Simulation summary

DFT-PBEsol gives rutile VO2 (P42/mnm) a net magnetic moment μ of 0.3 μB/atom. DFT-PBEsol gives CoAl3 (R-3m) a net magnetic moment μ of 0.1 μB/atom. DFT-PBEsol gives FePt4Co3 (P-4m2) (+1.5% biaxial strain in the (001) plane, other dimensions held) a net magnetic moment μ of 1.2 μB/atom. rev-vdW-DF2 gives NiO (Fm-3m) (+0.75% biaxial strain in the (001) plane) (remark: not the ground state) a net magnetic moment μ of 0.7 μB/atom. DFT-PBE gives fcc nickel a net magnetic moment μ of 0.6 μB/atom. When Ni (Fm-3m) is measured, the saturation moment per atom is 0.615 μB. DFT (LDA) predicts that Li3Ni2SbO6 (C2/m) has a net magnetic moment μ of 0.3 μB/atom. DFT-HSE06 predicts that Pd2MnNiO4 (C2/m) (in the unit cell of Pd2CoNiO4) has a net magnetic moment μ of 0.6 μB/atom. DFT-r2SCAN gives fct CoPt (ferromagnetically ordered) a net magnetic moment μ of 1.2 μB/atom. Measurements on CoPt (P4/mmm) find a net moment of 1.2 μB/atom. DFT-PBE predicts that Mn6SnGe (P4/mmm) (+0.5% uniaxial strain along [100]) (remark: not the ground state) has a net magnetic moment μ of 1.6 μB/atom. DFT-PBE predicts that WCo7 (Pmm2) (biaxial ε_∥ = +0.5%, (100) plane) has a net magnetic moment μ of 1.1 μB/atom. DFT-r2SCAN predicts that iron palladium (FePd) (Pm-3m) (at p = 3 GPa) (remark: not the ground state) has a net magnetic moment μ of 1.8 μB/atom. When Fe0.5Pd0.5 (alloy, Fm-3m) at ambient pressure is measured, the saturation moment per atom is 1.586 μB. PBE+U predicts that TlNiHf2F11 (P-1) has a net magnetic moment μ of 0.1 μB/atom. TPSS predicts that Bi2FeAlO6 (R3) (remark: not the ground state) has a net magnetic moment μ of 0.5 μB/atom. RPBE predicts that CoCu3 (R-3m) has a net magnetic moment μ of 0.4 μB/atom. DFT (LDA) predicts that VCoSi (P-62m) (in the unit cell of TiCoSi) has a net magnetic moment μ of 0.2 μB/atom. DFT-HSE06 predicts that La3Ti2FeO9 (P4/mmm) (remark: doubtful) has a net magnetic moment μ of 0.1 μB/atom. DFT-PBE gives FePt (Pm-3m) (remark: not the ground state) a net magnetic moment μ of 1.7 μB/atom. Measurements on FePt (P4/mmm) find a saturation moment per atom of 1.7 μB (magnetization). SCAN predicts that Fe2RhPtB4 (Pm) has a net magnetic moment μ of 0.2 μB/atom. PW91 gives dicobalt germanide (Co2Ge) (Pnma) a net magnetic moment μ of 0.4 μB/atom. revPBE predicts that β-FeB (Pnma) (+2% biaxial strain in the (001) plane, other dimensions held) has a net magnetic moment μ of 0.7 μB/atom. Experiment gives unstrained FeB (FeB type, Pnma) a saturation moment per atom of 0.56 μB (bulk magnetic measurements). DFT-PBE predicts that HfMoSe4 (P4/mmm) has a net magnetic moment μ of 0.3 μB/atom. DFT-r2SCAN predicts that calcite-type vanadium borate (biaxial ε_∥ = +2.4%, (0001) plane) has a net magnetic moment μ of 0.4 μB/atom. Measurements on unstrained VBO3 (R-3c) find a saturation moment per atom of 0.362 μB (single crystal, static magnetisation). DFT-r2SCAN predicts that PdCoOTe (R3m) has a net magnetic moment μ of 0.7 μB/atom. optB86b-vdW gives Fe2PtPd (P4/mmm) (-1% biaxial strain in the (100) plane) a net magnetic moment μ of 1.6 μB/atom. DFT-r2SCAN predicts that Heusler MnCo2Si (Fm-3m) has a net magnetic moment μ of 1.3 μB/atom. Experiment gives it a saturation moment per atom of 1.27 μB. PBE+U predicts that MgMn4O5 (P3m1) has a net magnetic moment μ of 0.0 μB/atom. DFT-PBE gives FeNiAl12 (Amm2) a net magnetic moment μ of 0.0 μB/atom. DFT-r2SCAN predicts that CsRbMnCl4 (I4mm) (antiferromagnetic order between adjacent (110) planes) has a net magnetic moment μ of 0.0 μB/atom. DFT-PBEsol predicts that MnFe2Ni9 (Cmmm) has a net magnetic moment μ of 1.2 μB/atom. DFT-PBE gives HfVO4 (P4/mmm) (at p = 3 GPa) a net magnetic moment μ of 0.2 μB/atom. DFT-PBEsol gives Fe2InO4 (R-3m) (ferromagnetically ordered) a net magnetic moment μ of 1.3 μB/atom. DFT-PBE gives Mn6GeSi (P4/mmm) (remark: not the ground state) a net magnetic moment μ of 1.3 μB/atom.